First-principles data

tetragonal Ca2MnO6Ti (P4/mmm) by PET-OMat-S (machine-learned potential) (remark: not the ground state) → polycrystalline shear modulus in the Voigt-Reuss-Hill approximation 99.25 GPa, Hill-averaged Young's modulus 245.8 GPa, C11 298.7 GPa, C12 81.39 GPa, C13 83.37 GPa, C33 314.9 GPa
trigonal CN2Ti3 (P-3m1), biaxially strained by -0.8% in the (0001) plane by GFN1-xTB (tight binding) → volume per atom 9.3 Å³/atom
orthorhombic BiMnSn (Fmmm), biaxially strained by -2.25% in the (010) plane by PBEsol → net magnetization 0.97 μB per atom
MoSSe, 2D sheet, +2% in-plane biaxial strain by CHGNet 0.3.0 (machine-learned potential) (remark: without LO-TO splitting) → ω_max(Γ) 360 cm^-1
2H-aluminium nitride, at 3 GPa by PBE → total (electronic + ionic) dielectric constant 8.6 [measured: AlN (hexagonal, P63mc) at ambient pressure: static permittivity = 8.5]
hexagonal HfN3TiZr (P-6m2), (0001) in-plane biaxial strain of +1%, no out-of-plane cell relaxation by PET-OMAD-S (machine-learned potential) → strain-induced change in total energy 3.991 meV/atom, avg. in-plane stress (+ = tension) 5.796 GPa
cubic Mn4SeTe3 (Pm-3m) by SevenNet-l3i5 (machine-learned potential) (remark: not the ground state) → volume per atom 23.0 Å³/atom
AgAl (R-3m), +0.8% uniaxial strain along [0001] by PBE → lowest zone-center optical phonon frequency (negative if imaginary) 119.5 cm^-1
Nb3MoS7Se (P3m1), +1.5% biaxial strain in the (0001) plane by GFN1-xTB (tight binding) → volume per atom 17.2 Å³/atom
anticotunnite rubidium sulphide by PBEsol → total (electronic + ionic) dielectric constant 9.5
Re2MoO9 (Cmmm) by r²SCAN+rVV10 (remark: doubtful) → DOS within ~0.4 eV of E_F 0.288 states/eV per atom
orthorhombic Hf4O15Pb5Zr (Cmm2) by MACE-MPA-0 (machine-learned potential) → lowest zone-center optical phonon frequency (negative if imaginary) -59.57 cm^-1
orthorhombic Al3Co2CuW2 (Pmmm), biaxially strained by -1.5% in the (100) plane by PET-OMat-S (machine-learned potential) (remark: doubtful: it relaxed to a cell whose proportions differ from the given one's by over 8%) → volume per atom 13.4 Å³/atom
trigonal Hg6SSe2Te3 (P3m1) by rSCAN (remark: doubtful: it includes the strain energy of another functional's geometry) → ΔE_f -0.19 eV/atom
tetragonal FeLi2Te2 (P-4m2) by PET-OMat-S (machine-learned potential) (remark: not the ground state) → bulk modulus B 25 GPa
C2NbSb, 2D sheet, uniaxially strained in-plane by +2.4%, normal to a shortest lattice vector by LDA → electron effective mass m* 0.28 mₑ
rhombohedral CoLa2NiS6 (R-3) by MACE-MPA-0 (machine-learned potential) → bulk modulus B 97 GPa
rutile germanium oxide by PBEsol (remark: doubtful: it includes the strain energy of another functional's geometry) → ΔE_f -1.78 eV/atom [measured: formation enthalpy = -138.6 kcal/mol (tetragonal, 298 K)]
Bi2WO6 (Cmce) by PBE (remark: doubtful) → electron effective mass m* 0.34 mₑ
orthorhombic Ge2SSe (Pmn2_1), biaxially strained by -1.6% in the (010) plane by rev-vdW-DF2 → volume per atom 21.7 Å³/atom
monoclinic CdGe2N4Sn (Cm) by HSE06 → computed smallest valence-to-conduction band gap at the same k-point 1.393 eV
monoclinic SSe4Sn3Te (Cm) by PBEsol → ΔE_f -0.31 eV/atom
Co6PbSb (P4/mmm) by PBEsol → DOS within ~0.2 eV of E_F 1.647 states/eV per atom, spin polarization ratio near the Fermi energy -79.00 %, largest on-site spin moment 1.087 μ_B
1T-hafnium disulphide (P-3m1), +1.12% [1-100]/[0001] shear strain by GW (G₀W₀@PBE) → computed smallest valence-to-conduction band gap at the same k-point 2.800 eV
cubic Co2Pd3Zn8 (I-43m) by PBE → a 9.002 Å
MoN (P63/mmc), -0.8% biaxial strain in the (0001) plane by PET-OMat-S (machine-learned potential) → strain-induced change in total energy 2.773 meV/atom, avg. in-plane stress (+ = tension) -5.551 GPa
SnS2, sheet by HSEsol → computed band gap 2.42 eV
In4Se3S (P-6m2) by PBE+D3(BJ) → calculated density 5.356 g/cm³, mean nearest-neighbour distance 2.624 Å, a 3.985 Å, c 32.84 Å
hexagonal Sn3Ti5 (P6_3/mcm), biaxially strained by +1.2% in the (0001) plane by PBE → strain component in the direction normal to (0001) -0.511 %
hexagonal GeSi (P-6m2) by LDA (remark: without LO-TO splitting) → ω_max(Γ) 493 cm^-1 [measured: Si0.5Ge0.5 (diamond-type random alloy, Fd-3m): highest zone-centre phonon = 490 cm⁻¹ (film, 300 K, Raman scattering)]
Sc3BTl (Pm-3m) by PBE → bulk modulus B 77 GPa
trigonal HPPb2 (P3m1) by PBE → DOS within ~0.2 eV of E_F 0.230 states/eV per atom, mean Fermi velocity ⟨v_F⟩ 5.208 10⁵ m/s